Mg3Cd3S2Te4 (P1), Bi substituting for Te (site 3 of 4), 1 in 12 | r2SCAN (remark: doubtful) | substitution energy: 2.34 eV
hexagonal BiGa3 (P63/mmc, no. 194), (0001) slab, t_film = 6.9 Å | r²SCAN-L (remark: doubtful: it includes the strain energy of another functional's geometry) | γ_surf: 0.30 J/m^2
rhombohedral CoLa2Si (R3m, no. 160), (11-20) slab, t_film = 4.0 Å | r2SCAN | DOS within ~0.2 eV of EF: 0.823 states/eV per atom
tetragonal FeCa4O5 (I4/m, no. 87), (100) slab, t_film = 3.7 Å | HSE06 | magnetization M: 0.40 Bohr magnetons per atom
monoclinic Au2Co2Ti3Hf (Cm, no. 8) | PBEsol | formation energy per atom: -0.40 eV/atom
SrCaIn2Al2Te5Se3 (P1) | LDA (remark: doubtful: it includes the strain energy of another functional's geometry) | formation energy per atom: -0.89 eV/atom
trigonal La2BaSe3 (P-3m1, no. 164), (10-10) slab, t_film = 11.3 Å | HSE06 | E_vac − EF: 3.38 eV
In2Ga3As2Sb3 (Imm2), (100) surface, 8.6 Å film | r2SCAN | γ_surf: 0.52 J/m^2
monoclinic Cs2NH5 (Cm, no. 8), (010) slab, t_film = 4.4 Å | sX-LDA | calculated bandgap: 2.96 eV
tetragonal Al3Cu4W (P4/mmm, no. 123), (110) slab, t_film = 9.7 Å | SOGGA (remark: doubtful) | DOS within ~0.2 eV of EF: 0.286 states/eV per atom
NpCl3 (P63/m), (0001) surface, 4.2 Å film | PBEsol | γ_surf: 0.14 J/m^2
monoclinic ZrHfS4 (C2/m, no. 12), two-dimensional crystal, 2-layer-thick film | r²SCAN+rVV10 | electron affinity: 5.27 eV
AlTi2C MAX phase (P63/mmc, no. 194), ruthenium replacing aluminum, 1-in-8 replacement | HSE06 | DOS within ~0.4 eV of EF: 0.410 states/eV per atom
tetragonal CdMg3Te4 (P-4m2, no. 115), bismuth replacing tellurium (next to 2 Cd and 2 Mg), 1-in-16 replacement | HSEsol (remark: doubtful) | calculated largest gap near EF: 1.448 eV | net magnetic moment of the simulation cell (spin only): 1 Bohr magnetons | maximum local spin moment: 0.327 Bohr magnetons [expt.: CdMg3Te4 (alloy, F-43m): band gap = 2.8 eV (film)]
orthorhombic GaInPAs (Pmm2, no. 25), (010) slab, t_film = 18.3 Å | HSE06 | calculated bandgap: 1.25 eV
stannite CdCu2GeS4 | HSE12s | calculated bandgap: 1.85 eV [expt.: CdCu2GeS4 (orthorhombic, Pmn21): band gap = 2.05 eV]